Computed values

According to r²SCAN, GeS in P63mc has a calculated band gap of 2.12 eV. When GeS (Pnma) is measured, the band gap is 1.6 eV.

At the HSE level, monoclinic Li3AgMoO5 in Cc shows a calculated band gap of 3.16 eV.

According to HSE, monoclinic Cs3BSb2 in P21/c has a calculated band gap of 2.03 eV.

At the HSE06+D3 level, K2PdBr4 in P4/mmm shows a calculated band gap of 2.50 eV. As measured, it has an optical gap of 1.82 eV (single crystal, 8 K, optical absorption).

According to GW (G₀W₀@r2SCAN), zinc-blende gallium arsenide has a calculated band gap of 1.44 eV. In the lab, it shows a band gap of 1.5 eV (0 K).

At the HSE level, CrSeBr in Amm2 shows a calculated band gap of 1.24 eV.

At the G0W0 with spin-orbit coupling level, orthorhombic AcSb2O4I in Amm2 shows a calculated band gap of 2.73 eV.

At the DD-r2SCANH with spin-orbit coupling level, trigonal CaCu2S2 in P-3m1 shows a calculated band gap of 2.59 eV.

At the HSE level, orthorhombic cadmium monochloride in Immm shows a calculated band gap of 2.60 eV.

At the HSE level, Ca3Y2Ti3O12 in Ia-3d shows a calculated band gap of 5.67 eV.

According to HSE, orthorhombic platinum(II) iodide in Pnnm has a calculated band gap of 2.01 eV.

According to HSE, cubic GdFe2H6 in F-43m has a calculated band gap of 1.32 eV.

According to DD-r2SCANH with spin-orbit coupling, monoclinic Rb2(NO2)Br in Cm has a calculated band gap of 7.60 eV.

According to r2SCAN+rVV10, tetragonal CsCu2S2 in I4/mmm has a calculated band gap of 0.00 eV.

At the G0W0 with spin-orbit coupling level, rhombohedral ordered Hg0.5Cd0.5O in R-3m shows a calculated band gap of 2.06 eV.

At the G0W0 with spin-orbit coupling level, monoclinic BaAu2(SO4)4 in C2/m shows a calculated band gap of 4.68 eV.